First-principles data

Cu2GaInS4 (space group I-4), ε_[110] = +0.75%, uniaxial; DFT (LDA); volume: 19.1 Å³ per atom
Ir3NiPd2Sc6 (space group Cmmm); DFT (r2SCAN); volume: 16.9 Å³ per atom
Al4As5B (space group R3m); optB88-vdW; volume: 21.7 Å³ per atom
NiAs-type NbS (space group P63/mmc), ε_[1-100] = -1%, uniaxial; HISS; volume: 15.1 Å³ per atom; vs expt.: unstrained NbS (P63/mmc): volume 15.42 Å³/atom (diffraction)
V2Pt3Pd (space group Pmm2); DFT (PBEsol); volume: 14.1 Å³ per atom
Hf2MoSb (space group P4/mmm); MS1; volume: 19.5 Å³ per atom
LiNbO3-type GeO3Zn; hybrid DFT (HSE06); volume: 9.5 Å³ per atom
GeZn2 (space group Fm-3m); PET-MAD-S 1.6 (machine-learned potential); volume: 17.8 Å³ per atom